Formula, Space group, Theory, Volume [Å³/atom], experiment
AlErTeO6, "P-31c, #163", r2SCAN, 11.6, -
Ba2Pt4AuAs3, P-4m2, r2SCAN, 21.4, -
Zr5Ni, P4/mmm, r2SCAN, 20.9, -
SrPdAg4, P-6m2, r2SCAN, 20.8, -
GdO(IO3), Pca21, r2SCAN+rVV10, 14.2, -
Li2Ca3BiO6, C2/m, r2SCAN, 12.7, -
Zn4Ag4La3, "Immm, #71", r2SCAN, 22.1, -
C5H8N2O, P-1, r2SCAN+rVV10, 8.6, "volume 9.76 Å³/atom (293 K, diffraction)"
AmSe2At2, "P-1, #2", r2SCAN+rVV10, 36.1, -
Y5BSe4, I4/m, r2SCAN, 23.3, -
ZrCu3Se4, "Amm2, #38", r2SCAN, 20.8, -
La3SeI7, "P3m1, #156", r2SCAN+rVV10, 44.9, -
Ni2MnV, "I4/mmm, #139", r2SCAN, 11.7, -
HfZr3Co4, Pmmm, r2SCAN, 16.4, -
Ca4SrBa4, "I4/mmm, #139", r2SCAN, 55.1, -
rhodochrosite (manganese carbonate), -, r2SCAN+U, 10.3, volume 10.32 Å³/atom (diffraction)
RhFeSb4, "P-1, #2", r2SCAN, 21.7, -
Pd6Mg3Sc, "P21/m, #11", r2SCAN, 15.8, -
Ce3PuO8, R-3m, r2SCAN+U, 13.3, -
InK3Si2O7, "P63/mmc, #194", r2SCAN, 14.7, -
K2PbO2, P-1, r2SCAN, 22.5, -
BiSrBa, "F-43m, #216", r2SCAN+rVV10, 44.9, -
Ni3YSi3, "I4/mmm, #139", r2SCAN, 13.6, -
KSO2Cl, "P21, #4", r2SCAN, 23.1, -